First-principles data

* CaAgLaGa (space group F-43m): DFT-PBEsol room-temperature resistivity 37.3 uOhm cm
* ScIrPtSn (space group I-4m2, #119): DFT-r2SCAN (remark: doubtful) room-temperature resistivity 28.3 uOhm cm
* CsCl-type YCd: DFT-PBEsol room-temperature resistivity 40.8 uOhm cm
* full-Heusler LuPd<sub>2</sub>Sn, on the lattice of ScPd2Sn: DFT-PBEsol room-temperature resistivity 36.9 uOhm cm [lab value: unstrained LuPd2Sn (Fm-3m): resistivity = 64.4 μΩ cm (polycrystal, 300 K, ac van der Pauw four-probe)]
* Ni<sub>2</sub>AuAl (space group P4/mmm, #123): DFT-PBEsol room-temperature resistivity 21.0 uOhm cm
* ZrSi2 (space group Cmcm): DFT-r2SCAN room-temperature resistivity 16.9 uOhm cm [lab value: resistivity = 35 μΩ cm (295 K)]
* SrZn<sub>3</sub>Si (space group I4mm, #107): DFT-r2SCAN room-temperature resistivity 15.1 uOhm cm
* Mo<sub>2</sub>Al (space group Cmcm, #63): DFT-r2SCAN room-temperature resistivity 18.6 uOhm cm
* TaRu4Al3 (space group P4/mmm): DFT-PBEsol room-temperature resistivity 11.5 uOhm cm
* Mg<sub>2</sub>ScCu (space group F-43m, #216), on the lattice of Mg2ScPd: DFT-r2SCAN room-temperature resistivity 21.5 uOhm cm
* BaMgZn<sub>2</sub>Ga<sub>2</sub> (space group P-3m1, #164): DFT-r2SCAN room-temperature resistivity 29.5 uOhm cm
* Ru<sub>3</sub>Cu (space group Pmmm, #47): DFT-PBEsol room-temperature resistivity 21.1 uOhm cm
* Ti<sub>6</sub>VMoC<sub>4</sub> (space group R3m, #160): DFT-PBEsol room-temperature resistivity 61.4 uOhm cm
* Sc<sub>2</sub>AsTe (space group R-3m, #166): DFT-r2SCAN room-temperature resistivity 24.6 uOhm cm
* SrCuIn2Sn (space group I4mm), on the lattice of SrAgIn2Sn: DFT-PBEsol room-temperature resistivity 14.5 uOhm cm
* PdCu (space group R-3m, #166), on the lattice of PdAg: DFT-r2SCAN room-temperature resistivity 6.6 uOhm cm [lab value: unstrained PdCu (Pm-3m): resistivity = 5.48 μΩ cm (polycrystal, 295 K, resistometry)]
* RuB (space group I41md): DFT-PBEsol room-temperature resistivity 25.2 uOhm cm
* Ta<sub>2</sub>ZrWC<sub>2</sub> (space group P3m1, #156): DFT-PBEsol (remark: doubtful) room-temperature resistivity 50.5 uOhm cm
* Pd<sub>7</sub>Al (space group Fm-3m, #225): DFT-r2SCAN room-temperature resistivity 17.5 uOhm cm
* V<sub>2</sub>MoRu (space group Fm-3m, #225): DFT-r2SCAN room-temperature resistivity 15.0 uOhm cm
* ScPd5S (space group P4/mmm): DFT-r2SCAN room-temperature resistivity 57.5 uOhm cm
* BaCu<sub>2</sub>Ni (space group R3m, #160), on the lattice of BaIr2Ni: DFT-r2SCAN room-temperature resistivity 12.2 uOhm cm
* Pt<sub>3</sub>Mg (space group Cmmm, #65): DFT-PBEsol room-temperature resistivity 6.1 uOhm cm
* MoAgPt (space group I4mm, #107), on the lattice of MoRhPt: DFT-PBEsol room-temperature resistivity 11.5 uOhm cm